With DFT (PBE), we obtain for Si₆Sn₃GeC₂ (P3, No. 143) (remark: doubtful: it includes the strain energy of another functional's geometry) a ΔH_mix relative to Si₂SnGe (P31m) and Si₂SnC (P31m) of -49.93 meV atom⁻¹.

Experimentally, GeO2 (P3221) has a = 4.984, c = 5.648 Å (α-quartz type). With DFT-LDA, we obtain for α-quartz GeO₂ (P3₂21, No. 154) a unit-cell edge length a of 4.877 Å and a c of 5.641 Å.

Calculations on BeCdHg₂Zn₄Se₄Te₄ (Fmm2, No. 42) with HSE06 hybrid DFT yield a calculated bandgap energy of 1.28 eV.

Calculations on NbTaV₂Se₈ (P1̄, No. 2) with optB88-vdW (remark: doubtful: it includes the strain energy of another functional's geometry) yield a formation energy from the elements of -0.66 eV atom⁻¹.

With SevenNet-l3i5 (machine-learned potential), we obtain for RuCo₂ (C2/m, No. 12) a V/N of 12.1 A^3/atom.

With PET-MAD-S 1.6 (machine-learned potential), we obtain for the rhombohedral Sb(0001) surface (R3̄m, No. 166) (d_slab = 7.4 Å) an E_surf of 0.18 J m⁻².

Calculations on HfZrN2 (P4/mmm) with LDA (VWN) yield a DOS near E_F (about ±0.4 eV) of 0.323 states/eV per atom.

With PBE+D3(BJ), we obtain for a nanosheet of Hf₃S₅Te (Cm, No. 8) (1L) an average nearest-neighbor distance of 2.562 Å, a vertical distance between the top and bottom atoms of 3.422 Å, a unit-cell edge length a of 3.649 Å and a lattice parameter b of 18.99 Å.

With HSE03, we obtain for the SnGeSeTe(112̄0) surface (R3m, No. 160) (d_slab = 8.3 Å) an ionization potential of 4.77 eV.

Calculations on Ir at the Ta position (site 1 of 2) in LuScTa₂O₈ (P2, No. 3) (sublattice concentration 1/4) with DFT (PBEsol) yield a substitution energy E_sub of 8.84 eV.

With rev-vdW-DF2, we obtain for a sheet of Sb2SeTe2 (R3m) (1 layer) (remark: doubtful) an ionization potential of 5.16 eV.

Calculations on In substituting for Si (site 1 of 3) in SnSiGe2 (Pm) (1 in 6) with revTPSS (remark: doubtful: it includes the strain energy of another functional's geometry) yield a substitution energy E_sub of 0.44 eV.

With DFT (PBEsol), we obtain for Ta substituting for Nb in a sheet of NbReS4 (25% Ta) an ionization potential of 5.80 eV.

Measurements on Ni (Fm-3m) find an ordered moment of 0.62 μB (for Ni, neutron scattering). Calculations on hexagonal close-packed Ni with vdW-DF-C09 yield a DOS near E_F (about ±0.4 eV) of 1.673 states/eV per atom, a spin polarization near the Fermi level of -66.67 % and a largest local magnetic moment (spin contribution) of 0.604 μ_B.

Calculations on Zn₄HfSnO₈ (F4̄3m, No. 216) with DFT (PBE) (remark: doubtful: it includes the strain energy of another functional's geometry) yield a ΔH_mix relative to Zn₂SnO₄ (Fd3̄m) and Zn₂HfO₄ (Fd3̄m) of -1.719 meV atom⁻¹.

Calculations on Bi₂Sc₂S₃Te₃ (Cm, No. 8) with PET-OMat-S+D3(BJ) (machine-learned potential) yield a formation energy from the elements of -0.92 eV atom⁻¹.